DFT results

formula & symmetry & case & lab value & method & remark & result \\
\hline
Zr2WAu & P4/mmm & - & - & HSE & doubtful: it includes the strain energy of another functional's geometry & formation energy per atom -0.23 eV/atom \\
InNb$_6$Sn & Pm-3, cubic & m/n superlattice, m = 1, n = 1 & - & r²SCAN & doubtful: the average over energy may be far from the value at the Fermi level itself, and can even change the other way & density of states within about 0.4 eV of the Fermi energy 1.179 states/eV per atom \\
Fe$_4$GeSiTi$_2$ & P4/mmm, tetragonal & m/n superlattice, m = 3, n = 3 & - & SCAN+rVV10 & doubtful: it includes the strain energy of another functional's geometry & formation energy per atom -0.59 eV/atom \\
B4 MgSe & - & - & a = 4.145, c = 6.723 Å (hexagonal); MgSe (rock salt, Fm-3m): density = 4.2 g/cm³ & HSE & - & cell parameter a 4.223 Å; c-axis length 6.805 Å; mass density 3.263 g/cm^3; average nearest-neighbor distance 2.573 Å; average bond length from Se to its 4 closest atoms 2.575 Å \\
Co$_4$FeGa$_2$Zn & P4/mmm, tetragonal & - & - & r²SCAN & doubtful & elastic modulus C$_{44}$ 135.2 GPa; highest Γ-point phonon frequency of the simulation cell 291.4 cm⁻¹; element-resolved orbital moment for the most magnetic element 0.038 Bohr magnetons; VRH Poisson's ratio 0.291; polycrystalline longitudinal sound velocity 5.561 km/s; speed of sound (shear waves, polycrystal) 3.021 km/s \\
ZrNbC & P-3m1 & 2 + 2 superlattice & - & SCAN+rVV10 & - & calculated bandgap energy 0.00 eV \\
BPd$_2$ & Pnnm, orthorhombic & - & a = 4.692, b = 5.127, c = 3.11 Å (diffraction, on the paper's own axes), density = 9.93 g/cm³ (anti-CaCl2 type, calculated from lattice constants, X-ray) & r²SCAN & - & cell parameter a 4.697 Å; unit-cell edge length b 5.152 Å; c-axis length 3.146 Å; mass density 9.758 g/cm^3; average nearest-neighbor distance 2.110 Å; average bond length from Pd to its 3 closest atoms 2.119 Å \\
InNZr$_2$ & R-3m, rhombohedral & - & - & MACE-MPA-0 (machine-learned potential) & - & formation energy per atom -1.09 eV/atom \\
CaCo2Ga2 & Fddd & - & - & r²SCAN & - & formation energy per atom -0.17 eV/atom \\
B2 MgY & Pm-3m, cubic & - & formation enthalpy = -25.2 kJ/mol (powder) & MACE-MPA-0 (machine-learned potential) & - & formation energy per atom -0.11 eV/atom \\
LiMgYAg & F-43m & 1 + 1 superlattice & - & r²SCAN & - & density of states within about 0.4 eV of the Fermi energy 0.799 states/eV per atom \\
MnSeTe & - & sheet & - & rVV10 & - & calculated bandgap energy 0.00 eV \\
CoFeP$_2$Sr & I-4m2, tetragonal & - & - & r²SCAN & - & formation energy per atom -0.81 eV/atom \\
Fe$_2$GeMn$_2$Sc$_4$Si$_3$ & Pm, monoclinic & m/n superlattice, m = 2, n = 2 & - & r²SCAN & - & density of states within about 0.4 eV of the Fermi energy 0.643 states/eV per atom; near-E$_F$ spin polarization -17.11 %; max. atomic spin moment m$_s$ 3.526 Bohr magnetons \\
Au3GaTe2Se2 & Fmm2 & 1 + 1 superlattice & - & HSE & - & calculated bandgap energy 0.00 eV \\
NaSbSr & F-43m, cubic & - & - & PET-MAD-S 1.6 (machine-learned potential) & - & Voigt–Reuss–Hill shear modulus 14.59 GPa; Young's modulus E in the Hill approximation 36.91 GPa; elastic modulus C$_{11}$ 49.08 GPa; elastic modulus C$_{12}$ 14.75 GPa; elastic modulus C$_{44}$ 13.08 GPa; highest Γ-point phonon frequency of the simulation cell 144.8 cm⁻¹ \\
AgAuIn$_4$ & P-6m2, hexagonal & m/n superlattice, m = 1, n = 1 & - & GGA-PBEsol & - & bulk modulus K 60 GPa \\
Ca$_2$Ga$_4$GeSn & Cmmm, orthorhombic & - & - & WC & - & density of states within about 0.4 eV of the Fermi energy 0.440 states/eV per atom \\
Sc4Au2ZnAl & R-3m & - & - & HSE & - & calculated bandgap energy 0.00 eV \\
AlAuGa$_2$La & Imm2, orthorhombic & - & - & MACE-MPA-0 (machine-learned potential) & - & Voigt–Reuss–Hill shear modulus 39.34 GPa; Young's modulus E in the Hill approximation 101.1 GPa; highest Γ-point phonon frequency of the simulation cell 267.5 cm⁻¹; VRH Poisson's ratio 0.285; polycrystalline longitudinal sound velocity 4.057 km/s; speed of sound (shear waves, polycrystal) 2.225 km/s \\
Pt2Mo-type VNi2 & Immm & - & - & HSE12s & - & calculated bandgap energy 0.00 eV \\
Hf4Fe3Ir & P4/mmm & - & - & DFT-LDA & - & density of states within about 0.4 eV of the Fermi energy 0.703 states/eV per atom; near-E$_F$ spin polarization 18.00 %; Voigt–Reuss–Hill shear modulus 60.56 GPa; Young's modulus E in the Hill approximation 165.4 GPa; elastic modulus C$_{11}$ 272.7 GPa; elastic modulus C$_{12}$ 157.9 GPa \\
EuHLiTe & P4/nmm, tetragonal & - & - & mBEEF & doubtful: it includes the strain energy of another functional's geometry & formation energy per atom -1.12 eV/atom \\
FeMoV$_6$ & Pm-3, cubic & - & - & GGA-PBEsol & - & formation energy per atom -0.06 eV/atom \\